When triclinic C8H10F3N3O3 [P-1] is calculated with hybrid DFT (HSE06), the calculated minimum direct band gap is 4.47 eV and the calculated SOC-corrected band gap is 4.46 eV.
When monoclinic Ag5F6Tl [C2/m] is calculated with hybrid DFT (HSE06), the calculated minimum direct band gap is 2.93 eV, the calculated SOC-corrected band gap is 2.46 eV and the calculated smallest same-k valence-to-conduction gap with SOC is 2.85 eV.
We ran hybrid DFT (HSE06) on monoclinic BaMoO4 [P2_1/m] and found that its calculated minimum direct band gap is 5.63 eV and its calculated SOC-corrected band gap is 5.60 eV. In the lab, BaMoO4 (I41/a) shows a band gap of 4.43 eV (Urbach fit of absorption edge). In the lab, BaMoO4 (scheelite, I41/a) shows an optical gap of 4.3 eV (powder, solid-state synthesis at 900 C, crystallite size 154 nm, UV-Vis absorption).
When monoclinic Br7Hf3Te [Cm] is calculated with hybrid DFT (HSE06), the calculated minimum direct band gap is 1.07 eV and the calculated SOC-corrected band gap is 0.94 eV.
When tetragonal Cu2NbNdO8Sr2 [I4/mcm] is calculated with hybrid DFT (HSE06) (remark: 4f levels left out), the calculated minimum direct band gap is 3.17 eV.
When trigonal ClGaHgSe [P3m1] is calculated with hybrid DFT (HSE06), the calculated minimum direct band gap is 2.43 eV, the calculated SOC-corrected band gap is 1.61 eV and the calculated smallest same-k valence-to-conduction gap with SOC is 2.41 eV.
When rhombohedral ClKPbS [R3m] is calculated with hybrid DFT (HSE06), the calculated minimum direct band gap is 3.21 eV, the calculated SOC-corrected band gap is 2.66 eV and the calculated smallest same-k valence-to-conduction gap with SOC is 2.80 eV.
We ran hybrid DFT (HSE06) on CaIn2Te4 [I422] and found that its calculated minimum direct band gap is 1.65 eV, its calculated SOC-corrected band gap is 1.19 eV and its calculated smallest same-k valence-to-conduction gap with SOC is 1.62 eV.
We ran r2SCAN+rVV10 on Fr8Br3Cl5 [R-3m] and found that its calculated minimum direct band gap is 4.51 eV, its calculated SOC-corrected band gap is 4.30 eV and its calculated smallest same-k valence-to-conduction gap with SOC is 4.30 eV.
When monoclinic ordered BaTe0.75S0.25 [P2/c] is calculated with hybrid DFT (HSE06), the calculated minimum direct band gap is 2.32 eV, the calculated SOC-corrected band gap is 2.07 eV and the calculated smallest same-k valence-to-conduction gap with SOC is 2.07 eV.
When orthorhombic LaO4ScSr [Cmc2_1] is calculated with DFT (r2SCAN), the calculated minimum direct band gap is 4.23 eV.
We ran hybrid DFT (HSE06) on monoclinic C7H15NaO7Te [P2_1] and found that its calculated minimum direct band gap is 4.77 eV, its calculated SOC-corrected band gap is 4.42 eV and its calculated smallest same-k valence-to-conduction gap with SOC is 4.77 eV.
When Cs3Pa2O5F2 [I4/mmm] is calculated with hybrid DFT (HSE06), the calculated minimum direct band gap is 0.64 eV.
We ran r2SCAN+rVV10 on monoclinic BeBr4Tl2 [P2_1/m] and found that its calculated minimum direct band gap is 3.65 eV and its calculated SOC-corrected band gap is 3.18 eV.
When LiSmO2 [P21/c] is calculated with GW (G₀W₀@r2SCAN) (remark: 4f levels left out), the calculated minimum direct band gap is 6.31 eV, the quasiparticle renormalization factor Z at the VBM is 0.77 and the quasiparticle renormalization factor Z at the CBM is 0.84.
When cubic F6OsYb [Fm-3m] is calculated with hybrid DFT (HSE06), the calculated minimum direct band gap is 0.89 eV.
We ran hybrid DFT (HSE06) on tetragonal N4SrWZn2 [I-42m] and found that its calculated minimum direct band gap is 3.20 eV, its calculated SOC-corrected band gap is 2.92 eV and its calculated smallest same-k valence-to-conduction gap with SOC is 3.19 eV.
When monoclinic Al2NiO4 [Cm] is calculated with hybrid DFT (HSE06), the calculated minimum direct band gap is 4.00 eV.
When Fr2MoCl6 [Fm-3m] is calculated with hybrid DFT (HSE06), the calculated minimum direct band gap is 1.64 eV.
When monoclinic O8SrV4 [C2/m] is calculated with hybrid DFT (HSE06), the calculated minimum direct band gap is 1.75 eV.
We ran hybrid DFT (HSE06) on C10H8CdCl2N2 [C2/c] and found that its calculated minimum direct band gap is 3.83 eV and its calculated SOC-corrected band gap is 3.74 eV.
When monoclinic EuF5Ni [C2/c] is calculated with hybrid DFT (HSE06), the calculated minimum direct band gap is 3.33 eV.
We ran hybrid DFT (HSE06) on hexagonal KSbZn [P-6m2] and found that its calculated minimum direct band gap is 1.41 eV, its calculated SOC-corrected band gap is 1.02 eV and its calculated smallest same-k valence-to-conduction gap with SOC is 1.20 eV.
We ran r2SCAN+U on triclinic CaCl8Li2U [P-1] and found that its calculated minimum direct band gap is 1.86 eV and its calculated SOC-corrected band gap is 1.76 eV.
When monoclinic Cl3Mn [C2/c] is calculated with hybrid DFT (HSE06), the calculated minimum direct band gap is 2.22 eV.
When orthorhombic BiCaO5Ta [Pbca] is calculated with hybrid DFT (HSE06), the calculated minimum direct band gap is 4.36 eV, the calculated SOC-corrected band gap is 4.03 eV and the calculated smallest same-k valence-to-conduction gap with SOC is 4.04 eV.
We ran hybrid DFT (HSE06) on Ag6TcBr12 [R-3] and found that its calculated minimum direct band gap is 0.16 eV.
When orthorhombic AlCsH4 [Pnma] is calculated with hybrid DFT (HSE06), the calculated minimum direct band gap is 6.24 eV and the calculated SOC-corrected band gap is 6.21 eV.
We ran r2SCAN+rVV10 on trigonal Br6MgNaPm [P-31c] (remark: 4f levels left out) and found that its calculated minimum direct band gap is 4.40 eV.
We ran hybrid DFT (HSE06) on monoclinic GdO8RbSe2 [C2/m] and found that its calculated minimum direct band gap is 6.12 eV.
We ran r2SCAN+rVV10 on triclinic C6H14O2S2 [P-1] and found that its calculated minimum direct band gap is 4.63 eV.
We ran hybrid DFT (HSE06) on trigonal O6RbTaTe [P-31c] and found that its calculated minimum direct band gap is 4.08 eV, its calculated SOC-corrected band gap is 4.04 eV and its calculated smallest same-k valence-to-conduction gap with SOC is 4.07 eV.